First-principles data

AuCuSn2 (P-3m1), -1.2% axial strain in the [0001] direction by DFT (PBEsol) → unit-cell parameter a 4.246 Å, unit-cell edge length c 5.170 Å, ρ_calc 10.24 g/cm3, mean nearest-neighbour distance 2.653 Å, smallest first-neighbour distance of tin 2.720 Å, longest Sn–X distance (X = first-shell neighbor) 2.826 Å [experimental value: unstrained AuCuSn2 (P-3m1): a = 4.26, c = 5.269 Å (single crystal, X-ray diffraction)]
spinel cadmium chromium sulfide (Fd-3m) by DFT (PBE) → formation energy -0.73 eV/atom
rutile WO2 (P42/mnm) by rev-vdW-DF2 → stiffness matrix element C33 515.6 GPa, stiffness matrix element C44 156.6 GPa, Poisson's ratio (Voigt–Reuss–Hill average) 0.284
ReMn2Si (Fm-3m) by PET-OMat-S (machine-learned potential) → incompressibility 272 GPa
SnCl4 (P2/c) by PET-MAD-S 1.6+D3(BJ) (machine-learned potential) → atomic volume 26.6 A^3/atom
Al5P3As2 (R3m), +2% strain along the [0001] axis, no transverse cell relaxation by DFT (PBE) → lowest Γ-point phonon frequency excluding acoustic modes (imaginary reported as negative) 61.27 1/cm
1T-platinum ditelluride by r2SCAN+rVV10 → atomic volume 25.0 A^3/atom [experimental value: volume = 24.43 Å³/atom (diffraction)]
HfSi2GeO8 (P2/m) by DFT (PBE) → formation energy -2.49 eV/atom
K4ZnAsP (R3m) by PBE0@PBE → calculated E_gap 2.13 eV
beryllium (P63/mmc) by DFT (PBE) → atomic volume 8.0 A^3/atom [experimental value: volume = 8.11 Å³/atom (diffraction)]
wurtzite cadmium selenide (P63mc), at a pressure of 2 GPa by DFT-LDA → calculated minimum direct band gap 0.483 eV [experimental value: CdSe (P63mc) at ambient pressure: band gap = 1.74 eV (300 K)]
WRuO4 (Cmmm) by DFT (PBE) → longest O–X distance (X = first-shell neighbor) 2.040 Å
HfCoIr2Si4 (Pm), -1.5% equibiaxial strain in (001) by PET-MAD-S 1.6 (machine-learned potential) → atomic volume 14.1 A^3/atom
Ge3Sn2C3 (P3m1) by PET-OMat-S (machine-learned potential) → formation energy 0.75 eV/atom
ZrCoBi (F-43m), +3% biaxial strain in the (110) plane by r2SCAN meta-GGA (remark: doubtful) → electron effective mass m* 1.64 mₑ
quartz-type BPO4 (P3121) by DFT (PBEsol) → unit-cell parameter a 4.493 Å, unit-cell edge length c 9.972 Å, ρ_calc 3.022 g/cm3, mean nearest-neighbour distance 1.476 Å [experimental value: a = 4.46, c = 9.9 Å (diffraction), density = 3.05 g/cm³ (high-pressure trigonal, quartz form, experimental density)]